formula	symmetry	method	V/N [Å³ per atom]	experiment
K2NaInP2 (potassium sodium indium phosphide)	Ibam	r2SCAN+rVV10	26.8	volume = 27.34 Å³/atom (diffraction)
Li3PoF	Pm-3m	HSE06	15.7	-
PrYTe2 (praseodymium yttrium telluride)	R-3m	r2SCAN+rVV10	30.7	-
CsKMgBr2Cl2	Pmc21	r²SCAN	31.6	-
Sr4Al7Ge16 (strontium aluminum germanide)	P-43n	r²SCAN	23.2	-
cesium metagermanate (Cs2GeO3)	P63	PBEsol	25.1	Cs2GeO3 (P21/c): volume = 22.51 Å³/atom (diffraction)
Ti2Sb2O7	P21	r2SCAN+U	13.1	-
TlCuPSe3	P21/c	r²SCAN	26.2	volume = 24.70 Å³/atom (175 K, diffraction)
AlSb	P42/mnm	r2SCAN+rVV10	30.7	AlSb (F-43m): volume = 28.86 Å³/atom (diffraction)
Re-Fe-Os compound Re4FeOs3	P-6m2	r²SCAN	14.0	-
NaCuAl2Te4 (sodium copper aluminum telluride)	C2/m	r2SCAN+rVV10	30.0	-
Ti3Be7Si2 (titanium beryllium silicide)	Cm	r²SCAN	10.7	-
SnSb2	P4/nmm	r2SCAN+rVV10	28.6	-
Mg3TeO6	Ia-3	r²SCAN	10.9	-
AgBi5Te2 (silver bismuth telluride)	P-3m1	r2SCAN+rVV10	33.5	-
BiRh3O6	C2/m	r²SCAN	13.2	-
Ag-Au-In compound Ag3Au3In	Cm	r²SCAN	18.1	-
Ti2Nb3Co4CuGe5	C2	r²SCAN	15.2	-
Cu2NiO3 (copper nickel oxide)	Pmmn	r2SCAN+U	9.8	-
LiGe3N4	Pca21	r2SCAN+rVV10	11.7	-
LaAlTeO6	P312	HSE06	12.9	-
Pd-Pt-In compound PdPt3In4	R3	r2SCAN+rVV10	17.7	-
Sc2TaAs2N	P63/mmc	r2SCAN+rVV10	16.0	-
CsGa11Sb12	C2	r2SCAN+rVV10	29.9	-
CuB3P2S2	P-4m2	HSE06	12.9	-
cinnabar HgTe	P3121	r2SCAN+rVV10	30.8	HgTe (F-43m): volume = 33.50 Å³/atom (diffraction)
LaY(BH4)6	Fm-3	r²SCAN	11.4	-
TaSbO4	Cc	HSE06	13.7	TaSbO4 (Pnna): volume = 13.37 Å³/atom (diffraction)
CdScTe (cadmium scandium telluride)	P4/nmm	r2SCAN+rVV10	24.3	-
RbCu2I3 (rubidium copper iodide)	Cmcm	r2SCAN+rVV10	33.1	-
Ag3Ge5As6	I-43m	r²SCAN	22.0	-
CuCo3O7 (copper cobalt oxide)	P-1	r²SCAN	8.8	-